Computed values

When Cs2SnCl5Br (space group I4mm) is calculated with r²SCAN (remark: without LO-TO splitting), the highest phonon wavenumber at q = 0 (without LO–TO splitting) is 296 1/cm. We ran PET-OMAD-S (machine-learned potential) on VPd7 (space group I4/mmm) (+1% uniaxial strain along [110]) (remark: without LO-TO splitting) and found that its highest phonon wavenumber at q = 0 (without LO–TO splitting) is 238 1/cm. When AuNi7 (space group Fm-3m, #225) is calculated with r²SCAN (remark: without LO-TO splitting), the highest phonon wavenumber at q = 0 (without LO–TO splitting) is 295 1/cm. We ran PBEsol on Fe3Co4Ge2 (space group P-3m1) (remark: without LO-TO splitting) and found that its highest phonon wavenumber at q = 0 (without LO–TO splitting) is 274 1/cm. We ran PBEsol on Cu3Ti-type Cu3Sn (+4.5% shear strain between [010] and [100]) (remark: without LO-TO splitting) and found that its highest phonon wavenumber at q = 0 (without LO–TO splitting) is 228 1/cm. We ran MACE-MPA-0 (machine-learned potential) on PbCd2SSe2 (space group P3m1, #156) (remark: without LO-TO splitting) and found that its highest phonon wavenumber at q = 0 (without LO–TO splitting) is 214 1/cm. When Mg3ZnTe4 (space group P-43m, #215) (+1.5% biaxial strain in the (111) plane) is calculated with r²SCAN (remark: without LO-TO splitting), the highest phonon wavenumber at q = 0 (without LO–TO splitting) is 270 1/cm. We ran PBEsol on BaScAgS2Se (space group Cmcm, #63) (at 2 GPa) (remark: without LO-TO splitting) and found that its highest phonon wavenumber at q = 0 (without LO–TO splitting) is 311 1/cm. When In2B3As4Sb (space group Cm, #8) is calculated with MACE-MPA-0 (machine-learned potential) (remark: without LO-TO splitting), the highest phonon wavenumber at q = 0 (without LO–TO splitting) is 441 1/cm. We ran SevenNet-0 (machine-learned potential) on ZnCdH2O2F2 (space group Pm) (remark: without LO-TO splitting) and found that its highest phonon wavenumber at q = 0 (without LO–TO splitting) is 3402 1/cm. We ran r²SCAN on CdBe2Zn2Se5 (space group R3m, #160) (remark: without LO-TO splitting) and found that its highest phonon wavenumber at q = 0 (without LO–TO splitting) is 546 1/cm. When Sc4N3 (space group I4/mmm) is calculated with SevenNet-0 (machine-learned potential) (remark: without LO-TO splitting), the highest phonon wavenumber at q = 0 (without LO–TO splitting) is 542 1/cm. We ran HSE06 on Zn2SnSiAs4 (space group I-42m, #121) (-1.6% biaxial strain in the (001) plane) (remark: without LO-TO splitting) and found that its highest phonon wavenumber at q = 0 (without LO–TO splitting) is 427 1/cm. When IrNi5 (space group Cmmm) (-2.25% biaxial strain in the (010) plane, other dimensions held) is calculated with PBEsol (remark: without LO-TO splitting), the highest phonon wavenumber at q = 0 (without LO–TO splitting) is 315 1/cm. We ran rVV10 on TiSnTe4 (space group P3m1, #156) (on the lattice of ZrSnTe4) (remark: without LO-TO splitting) and found that its highest phonon wavenumber at q = 0 (without LO–TO splitting) is 199 1/cm. When Mo2CuAl (space group P4/mmm, #123) (on the lattice of Ti2CuAl) is calculated with PBEsol (remark: without LO-TO splitting), the highest phonon wavenumber at q = 0 (without LO–TO splitting) is 353 1/cm. When Rb2CdBr4 (space group I4/mmm, #139) (on the lattice of Rb2CrBr4) is calculated with r²SCAN (remark: without LO-TO splitting), the highest phonon wavenumber at q = 0 (without LO–TO splitting) is 210 1/cm. When In2AlGaSe4 (space group P1, #1) is calculated with PBEsol (remark: without LO-TO splitting), the highest phonon wavenumber at q = 0 (without LO–TO splitting) is 371 1/cm. When BaCoNiP2 (space group I-4m2, #119) is calculated with HSE06 (remark: without LO-TO splitting), the highest phonon wavenumber at q = 0 (without LO–TO splitting) is 337 1/cm. When In2Ga5P7 (space group I-4m2) is calculated with PBEsol (remark: without LO-TO splitting), the highest phonon wavenumber at q = 0 (without LO–TO splitting) is 371 1/cm. When dinickel boride (Ni2B) (space group I4/mcm, #140) (-2.4% uniaxial strain along [001]) is calculated with PET-OMAD-S (machine-learned potential) (remark: without LO-TO splitting), the highest phonon wavenumber at q = 0 (without LO–TO splitting) is 494 1/cm. When chalcopyrite silver indium sulfide (space group I-42d, #122) (+1% uniaxial strain along [100]) is calculated with r²SCAN (remark: without LO-TO splitting), the highest phonon wavenumber at q = 0 (without LO–TO splitting) is 323 1/cm. We ran r²SCAN on Hf2TiMnAl3 (space group P6mm) (+1% uniaxial strain along [11-20]) (remark: doubtful; without LO-TO splitting) and found that its highest phonon wavenumber at q = 0 (without LO–TO splitting) is 468 1/cm. We ran PBEsol+D3 on Cs2SrCl4 (space group I4/mmm, #139) (remark: without LO-TO splitting) and found that its highest phonon wavenumber at q = 0 (without LO–TO splitting) is 281 1/cm. We ran HSE06 on InAl3N3Sb (space group P3m1, #156) (remark: without LO-TO splitting) and found that its highest phonon wavenumber at q = 0 (without LO–TO splitting) is 792 1/cm. We ran PBEsol on monoclinic indium niobate (at 8 GPa) (remark: without LO-TO splitting) and found that its highest phonon wavenumber at q = 0 (without LO–TO splitting) is 826 1/cm. In the lab, InNbO4 (P2/c) at ambient pressure shows a highest zone-centre phonon of 817 cm⁻¹ (powder, Raman spectroscopy). We ran MACE-MPA-0 (machine-learned potential) on Nb2MoRu4Rh (space group P4/mmm, #123) (remark: without LO-TO splitting) and found that its highest phonon wavenumber at q = 0 (without LO–TO splitting) is 200 1/cm. We ran HISS on Mo2P3 (space group P-6m2) (+0.75% biaxial strain in the (0001) plane) (remark: without LO-TO splitting) and found that its highest phonon wavenumber at q = 0 (without LO–TO splitting) is 608 1/cm. When Ti2Sn (space group I4/mmm) is calculated with HISS (remark: without LO-TO splitting), the highest phonon wavenumber at q = 0 (without LO–TO splitting) is 294 1/cm. We ran HSE06 on SbGaF6 (space group R-3, #148) (remark: without LO-TO splitting) and found that its highest phonon wavenumber at q = 0 (without LO–TO splitting) is 597 1/cm. When LaHBr2 (space group R3m, #160) (on the lattice of LaHCl2) is calculated with r²SCAN+D3(BJ) (remark: without LO-TO splitting), the highest phonon wavenumber at q = 0 (without LO–TO splitting) is 1079 1/cm. We ran MEAM (force field) on nickel trialuminide (NiAl3) (space group C2/m, #12) (+2% uniaxial strain along [100], other dimensions held) (remark: without LO-TO splitting) and found that its highest phonon wavenumber at q = 0 (without LO–TO splitting) is 391 1/cm.